orthorhombic Ba2TiSnO6 [Amm2]
functional: r2SCAN
compression modulus: 137 GPa

orthorhombic PaNi2OsBe2 [Cmmm]
functional: r2SCAN
compression modulus: 193 GPa

ScNi6In6 [P6/mmm]
functional: r2SCAN
compression modulus: 123 GPa

La2MoN3 [Immm]
functional: r2SCAN
compression modulus: 154 GPa

cubic Ga8As7N [F-43m]
functional: r2SCAN
compression modulus: 77 GPa

tetragonal ZnGa2GeP4 [I-42m]
functional: r2SCAN
compression modulus: 86 GPa

orthorhombic ZrNbAl6 [Cmmm]
functional: r2SCAN
compression modulus: 123 GPa

orthorhombic Zr9O10 [Amm2]
functional: r2SCAN
compression modulus: 212 GPa

beta-MoB2 [R-3m]
functional: r2SCAN
compression modulus: 312 GPa
expt.: bulk modulus 299 GPa (powder, synchrotron XRD in a diamond anvil cell)

orthorhombic PbMg2O4 [Imma]
functional: r2SCAN
compression modulus: 131 GPa

rhombohedral Al26Ti6O43 [R-3]
functional: r2SCAN
compression modulus: 241 GPa

monoclinic Y3Pa4C10 [C2/m]
functional: r2SCAN
compression modulus: 153 GPa

hexagonal LuIr3Ga2 [P6/mmm]
functional: PBEsol
compression modulus: 201 GPa

trigonal Ta6C2N [P312]
functional: r2SCAN
compression modulus: 290 GPa

orthorhombic Ti3W2B4 [Immm]
functional: r2SCAN
compression modulus: 256 GPa

hexagonal MoNiP [P-62m]
functional: r2SCAN
compression modulus: 256 GPa

tetragonal MnFe4CoRh2 [P4mm]
functional: r2SCAN
compression modulus: 187 GPa

tetragonal Hf6ZrSnO16 [P-42m]
functional: r2SCAN
compression modulus: 190 GPa

orthorhombic YHfZr7Al3 [Amm2]
functional: r2SCAN
compression modulus: 94 GPa

orthorhombic TaNiAl [Cmcm]
functional: r2SCAN
compression modulus: 202 GPa

In3ClF2 [P21/m]
functional: r²SCAN+rVV10
compression modulus: 23 GPa

trigonal BaCuAlSi2S7 [P31]
functional: r2SCAN
compression modulus: 42 GPa

Na5Mg6Zn4Al5S20 [Pc]
functional: r2SCAN
compression modulus: 56 GPa

monoclinic Pd7In3 [C2/m]
functional: r2SCAN
compression modulus: 153 GPa

Ca2BiScO6 [P21/c]
functional: r2SCAN
compression modulus: 146 GPa

hexagonal PrGaSi [P-6m2]
functional: r2SCAN
compression modulus: 86 GPa

hexagonal Hf3Zr3BeGe2 [P-62m]
functional: r2SCAN
compression modulus: 123 GPa

D022 TiAl3
functional: r2SCAN
compression modulus: 116 GPa
expt.: bulk modulus 97 GPa (ultrasonic pulse echo)

hexagonal NaSi2N3 [P61]
functional: r2SCAN
compression modulus: 187 GPa

tetragonal ordered IrGa0.5Al0.5 [P4/mmm]
functional: PBEsol
compression modulus: 248 GPa

orthorhombic TiTaB3 [Cmcm]
functional: r2SCAN
compression modulus: 279 GPa

hexagonal Hf2PtBe3 [P63/mmc]
functional: PBEsol
compression modulus: 157 GPa